## Nb3NiSi3 (C2/m)
r2SCAN meta-GGA results
V/N: 14.8 Å^3/atom

## Si: the Si(001) surface with 1 Cl and 2 H added, structure d3235d
Our DFT code (PBEsol) results
energy relative to the starting structure: -0.81 eV

## CAN-type SiO2 at 338 K and 8 bar, CF4 alone
VASP (PBE-D3) results
intracrystalline transport barrier: 0.0953 RT
log₁₀[KH/(mmol g⁻¹ bar⁻¹)]: 0.425

## Pu2Ni2Sn (No. 127)
r2SCAN meta-GGA results
maximum local magnetic moment: 4.63 μB
saturation magnetic polarisation Js: 0.00 T
unsigned degree of spin polarisation at EF: 0.0 %
energy by which FM order is favored over the best competing order: -29 meV per magnetic atom

## BeAl2Se4 (No. 82), Mg incorporated on the Al sublattice
r2SCAN+rVV10, against HSE06's band edges results
dopant acceptor level above the VBM: 0.71 eV
deepest defect transition level, from the nearer of the VBM and CBM: 0.71 eV

## spinel CdAl2O4 (Fd-3m)
r2SCAN meta-GGA results
formation energy per atom: -2.69 eV/atom
observed: formation enthalpy -1917 kJ/mol (298 K, Kubaschewski's thermochemical tables)

## Hg2P3Cl (No. 15)
HSE06 hybrid DFT results
calculated band gap: 1.73 eV

## cubic perovskite RbSrCl3
r2SCAN with spin-orbit coupling, ΔSCF scaled to measurement results
Bi³⁺ ¹S_0 → ³P_1 absorption energy: 3.67 eV

## Y6MoO12 (R-3)
r2SCAN meta-GGA results
self-trapped hole level depth: 1.95 eV
energy gain upon hole self-trapping: 0.72 eV

## Pd9P (P-62m), (0001) surface
r2SCAN meta-GGA results
surface energy per unit area: 1.40 J m⁻²

## Ba3MgS3Cl2 (No. 193)
r2SCAN meta-GGA results
density: 4.29 g cm⁻³
decomposition energy ΔEd (compound minus competing phases): 48 meV/atom
energy of cohesion: 4.53 eV/atom

## GaP–InP alloy (50% InP) doped with Zn to 10^19.3 cm⁻³, grown at 1000 °C, anion share 0.6 and a hydrogen partial pressure of 10^−1 bar, with a post-growth anneal at 475 °C
VASP (PBEsol with hybrid band edges) results
log10 p (cm^-3): 19.14
acceptor energy level: 0.0396 eV
thermodynamic supersaturation: -0.0561 eV